Computed values

formula & space group & case & lab value & functional & remark & result \\
\hline
ilmenite nickel(II) titanate & - & - & ordered moment 2.25 μB (for Ni) & LDA+U & not the ground state & maximum local spin moment 1.652 μB \\
(100)-oriented MoN$_3$Y surface & Ama2 & 5.6 Å thick film & - & HSE06 & - & EA 2.6 eV \\
Pt$_2$Se$_3$TaTe$_3$ & Cm & - & - & PBEsol & - & formation energy -0.4 eV per atom \\
ordered Mn$_3$Al$_{9.5}$Ga$_{0.5}$ & Cm & - & - & r2SCAN & - & density of states within about 0.4 eV of the Fermi energy 0.389 states/eV per atom; spin polarisation in the vicinity of the Fermi level -14.24 %; maximum local spin moment 2.140 μB \\
Ba4PoI4 & C2/m & S substituting for I (5-fold site), 1 in 12 & - & WC & - & density of states within about 0.4 eV of the Fermi energy 0.511 states/eV per atom \\
Fe3Co2Pt4Ni & Pmm2 & (110) surface, 8.6 Å film & - & EAM (force field) & - & surface energy γ 2.3 J/m^2 \\
(11$\bar{2}$0)-oriented ClCsF$_6$ surface & R$\bar{3}$ & 11.8 Å thick film & - & HSEsol & - & theoretical E$_{gap}$ 4.4 eV \\
GaIn$_3$N$_6$Sc$_2$ & C2/m & - & - & EV93 & - & electron band mass 0.11 m_e \\
(001)-oriented AlIn$_2$Sr$_2$ surface & C2/m & 10.5 Å thick film & - & r2SCAN & - & surface energy γ 0.7 J/m^2 \\
Ni3Cu & Imm2 & (100) surface, 3.7 Å film & - & HSE06 & doubtful & spin polarisation in the vicinity of the Fermi level -11.72 % \\
L12 Pt3Sn & Pm-3m & (111) surface, 4.6 Å film & - & mTASK & - & density of states within about 0.2 eV of the Fermi energy 0.950 states/eV per atom \\
spinel Cu$_2$GeO$_4$ & - & substitutional Mo on the Cu site (MoCu), 1 of 8 replaced & - & GAM & doubtful: it includes the strain energy of another functional's geometry & energy of substitution -1.7 eV \\
As$_4$Cd$_2$Ge & Pnma & substitutional Ga on the As site (GaAs) (3-fold site), 1 of 16 replaced & - & r2SCAN & - & unit-cell parameter a 7.247 Å; unit-cell edge length b 7.557 Å; unit-cell parameter c 12.85 Å; ⟨d⟩ from the doped site to its 3 NNs 2.372 Å; volumetric strain based on volume per atom 1.330 % \\
Bi6TeO12 & R-3 & Ge substituting for Bi, 16.7% Ge & - & PBEsol & - & total spin moment per cell 1 μB; maximum local spin moment 0.160 μB \\
B$_2$CoO$_6$Sn & R$\bar{3}$ & substitutional N on the O site (NO), 1 of 18 replaced & - & HSE06 & doubtful & theoretical largest gap near E$_F$ 2.595 eV \\
Mn & I-43m & Cd substituting for Mn (site 3 of 4), 1 in 29 & - & PBEsol & doubtful & unit-cell parameter a 8.589 Å \\
AuNb$_7$ & P4/mmm & substitutional Ti on the Nb site (TiNb) (site 3 of 3), 1 of 28 replaced & - & HSE06 & - & density of states within about 0.4 eV of the Fermi energy 0.674 states/eV per atom \\
Mo$_3$SSe$_4$Te & Cm & - & - & r2SCAN+D3(BJ) & doubtful & electron band mass 0.63 m_e \\
ordered Ga$_{0.25}$Al$_{0.75}$N & P2$_1$ & substitutional Zn on the Al site (ZnAl) (site 2 of 3), 1 of 12 replaced & Ga0.25Al0.75N (alloy, wurtzite, P63mc): band gap 5.25 eV (film, 300 K, deep-UV photoluminescence) & PBEsol & - & theoretical largest gap near E$_F$ 3.261 eV; theoretical HOMO-LUMO energy gap ΔE$_{HL}$ 0.000 eV \\
Cl$_6$Fr$_2$InLi & Fm$\bar{3}$m & neutral interstitial Kr atom ($\mathrm{Kr_{i}}$), 40-site supercell & - & HSE06 & - & theoretical largest gap near E$_F$ 3.831 eV; theoretical HOMO-LUMO energy gap ΔE$_{HL}$ 3.831 eV \\
Al$_3$Fe$_4$Ni & Cmmm & - & - & LDA & doubtful & formation energy -0.3 eV per atom \\
Fe$_2$K$_2$O$_5$Rb$_4$ & Cm & neutral O vacancy defect (VO) (site 3 of 3), 26-site supercell & - & r2SCAN & - & maximum local spin moment 3.240 μB \\
CdK$_2$Sn & Cmcm & neutral Sn vacancy defect (VSn), 32-atom cell, chemical potentials of the pure elements & - & PBEsol & doubtful & defect formation energy 1.4 eV \\
Ag$_4$AlCa$_2$Zn$_3$ & C222 & substitutional Cd on the Zn site (CdZn) (8-fold site), 1 of 9 replaced & - & PET-OMat-S (machine-learned potential) & - & energy of substitution 0.1 eV \\
VPdTe4 & - & Cr substituting for V in a sheet, 1 in 6 & - & PBEsol & - & density of states within about 0.4 eV of the Fermi energy 0.608 states/eV per atom; spin polarisation in the vicinity of the Fermi level 16.09 %; total spin moment per cell 4.916 μB; maximum local spin moment 2.141 μB \\
Al$_2$Ga$_2$Mn$_3$ & - & (100) film, ca. 8 Å thick, in the ordered crystal's own setting, outermost Al sites occupied by Sn & - & HISS & - & magnetic moment per atom 1.6 Bohr magnetons per atom \\
L12 titanium trialuminide & Pm$\bar{3}$m & substitutional vanadium on the Ti site, 1 of 8 replaced & - & r2SCAN+SOC & - & density of states within about 0.4 eV of the Fermi energy 0.542 states/eV per atom \\
Ta2WMo8 & C2/m & (001) surface, 13.6 Å film & - & MACE-MPA-0 (machine-learned potential) & - & surface energy γ 3.4 J/m^2 \\
Ga2S2Se & I41md & - & - & GW (G0W0 from r2SCAN) & - & theoretical E$_{gap}$ 4.0 eV \\
AgInS$_5$Zn$_3$ & P1 & - & - & HSE12s & - & theoretical largest gap near E$_F$ 2.563 eV; theoretical HOMO-LUMO energy gap ΔE$_{HL}$ 2.563 eV \\
AcCl$_4$K & P4/mmm & neutral interstitial H atom ($\mathrm{H_{i}}$), 24-site supercell & - & r2SCAN & - & total spin moment per cell 1 μB \\
AgHfZn & I4mm & - & - & r2SCAN & - & unit-cell parameter a 3.097 Å; unit-cell parameter c 10.92 Å; density 11.15 g cm⁻³; average nearest-neighbor distance 2.759 Å; minimum distance between any two atoms 2.715 Å \\